| compound | symmetry | system | theory | remark | volume [A^3/atom] | observed |
|---|---|---|---|---|---|---|
| Al1 N4 P3 | No. 44 | - | PBE+D3(BJ) | - | 10.0 | - |
| Ge2 Pd6 Si1 | No. 174 | - | SCAN | - | 14.6 | - |
| Al5 As6 Ga2 In1 Sb2 | No. 6 | uniaxially strained by +2% along [010] | PBEsol | - | 25.2 | - |
| zinc-blende HgSe | F-43m | +0.75% biaxial strain in the (001) plane | r²SCAN | - | 29.6 | unstrained HgSe (F-43m): volume = 27.98 Å³/atom (diffraction) |
| ZrSnO4 | Pc | - | MACE-MPA-0 (machine-learned potential) | - | 12.3 | - |
| zinc-blende tin carbide | - | - | r²SCAN | - | 16.1 | - |
| Si2 Ta1 Ti1 | No. 25 | pressurized to 2.5 GPa | PBE | - | 15.1 | - |
| Al3 B1 Sb4 | No. 25 | - | PBEsol | - | 25.4 | - |
| anatase-type zirconium dioxide | - | - | MACE-MPA-0 (machine-learned potential) | - | 15.0 | ZrO2 (P21/c): volume = 11.70 Å³/atom (diffraction) |
| 3C-silicon carbide | - | +1% (001) biaxial strain | PBEsol | - | 10.5 | unstrained SiC (F-43m): volume = 10.35 Å³/atom (diffraction) |
| SnGeSi2O8 | Cmm2 | +0.8% biaxial strain in the (100) plane | SevenNet-l3i5 (machine-learned potential) | - | 9.6 | - |
| CuNbO3 | R-3c | - | vdW-DF-C09 | - | 11.0 | CuNbO3 (C2/m): volume = 13.54 Å³/atom (diffraction) |
| Ge1 Sb2 Se2 Te2 | No. 119 | - | MACE-MPA-0 (machine-learned potential) | - | 28.8 | - |
| C2 Hf3 N2 Zr3 | No. 6 | +1.6% (010) biaxial strain | PET-OMAD-S (machine-learned potential) | - | 14.7 | - |
| Au1 Br2 Cl1 Na2 | No. 156 | - | PBE | - | 25.6 | - |
| Co4 Ge1 Si3 | No. 146 | - | GFN1-xTB (tight binding) | - | 11.6 | - |
| O5 Ti1 W1 | No. 107 | pressurized to 9 GPa | MACE-MPA-0 (machine-learned potential) | - | 16.7 | - |
| VMnNiSn | F-43m | at 16 GPa | PBE | - | 12.8 | - |
| indium phosphide | No. 166 | - | LDA | - | 24.8 | InP (F-43m): volume = 25.03 Å³/atom (diffraction) |
| lithium metathioborate | No. 160 | - | PBE | - | 15.3 | - |
| Ge1 O4 Si1 | No. 82 | - | rigid-ion Morse (force field) | doubtful | 18.9 | - |
| H6 Zn1 Zr1 | No. 166 | pressurized to 5 GPa | PBEsol | - | 6.4 | - |
| Hf2 N2 O1 | No. 13 | - | SevenNet-l3i5+D3(BJ) (machine-learned potential) | - | 12.4 | - |
| cadmium antimonide | No. 123 | - | r²SCAN | - | 27.9 | CdSb (Pbca): volume = 28.46 Å³/atom (diffraction) |